First-principles data

formula, symmetry, method, volume [Å³/atom], measured
Cs2Rb2Ge4Ta2O15, C2, DFT (r2SCAN), 17.4, -
La6Zn2O6Te2Se3, Imm2, DFT (r2SCAN), 21.8, -
SrNiIn4, Cmcm, DFT (r2SCAN), 23.5, -
monoclinic CoRh₂S₄, C2/m, r2SCAN+rVV10, 15.0, -
monoclinic Bi₃AsSe₃, P2₁/m, r2SCAN+rVV10, 29.7, -
hexagonal AgCoO₂, P6₃/mmc, r2SCAN+U+rVV10, 10.8, -
hexagonal NaAlSi, P6₃/mmc, DFT (r2SCAN), 23.4, NaAlSi (P4/nmm): volume = 21.03 Å³/atom (diffraction)
fergusonite LaNbO₄, C2/c, DFT (r2SCAN), 14.0, volume = 13.85 Å³/atom (diffraction)
Ti5W4O12(PO4)7, P1, r2SCAN+U, 13.8, -
orthorhombic Hf₄Ge₆SbTe, Amm2, r2SCAN+rVV10, 19.1, -
triclinic CsHg, P-1, r2SCAN+rVV10, 45.7, -
orthorhombic MnV₂S₃, Immm, DFT (r2SCAN), 16.6, -